Measurements on unstrained InS (orthorhombic, Pnnm) find a smallest direct gap of 2.58 eV (single crystal, 10 K, optical absorption). When InS (space group Pnnm) (+4.5% shear strain between [010] and [001]) is calculated with DFT-r2SCAN, the calculated direct band gap is 2.105 eV.
When CO (space group Pnma, #62) is calculated with BEEF-vdW, the calculated direct band gap is 5.926 eV.
When CH3N3O2S (space group P-1) is calculated with DFT (LDA), the calculated direct band gap is 4.255 eV.
When Pb4CdS4Te (space group I4/m, #87) (ε_[100] = +1%, uniaxial) is calculated with TASK, the calculated direct band gap is 1.974 eV.
We ran HSE06+D3 on SbOBr (space group P4/nmm) (+1.5% biaxial strain in the (001) plane) and found that its calculated direct band gap is 2.877 eV, its harmonic average of the effective mass of holes over crystal directions is 0.733 m_0, its energy relative to the unstrained structure is 4.660 meV/atom and its average in-plane normal stress (+ tensile, − compressive) is 2.471 GPa.
When ZnN3 (space group P21/c, #14) is calculated with revM06, the calculated direct band gap is 3.941 eV.
In experiments on unstrained Mg2Ge (antifluorite, Fm-3m), the smallest direct gap is 1.64 eV (E0 transition at k = 0, tentative assignment, electroreflectance). We ran MN12-SX on antifluorite Mg2Ge (space group Fm-3m, #225) (ε_[001] = +1%, uniaxial) and found that its calculated direct band gap is 1.105 eV and its median optical transition energy E_med is 2.683 eV.
When Cu2CdHfSe4 (space group I-42m) (+1% uniaxial strain along [001]) is calculated with DD-RSH-CAM, the calculated direct band gap is 2.460 eV.